Computed values

manganese mercury oxide (MnHg<sub>7</sub>O<sub>2</sub>) [#12]
functional: r2SCAN
V/N: 21 Å^3/atom

Be3N2 [Ia-3]
functional: r2SCAN
V/N: 7 Å^3/atom
experiment: volume = 6.75 Å³/atom (diffraction)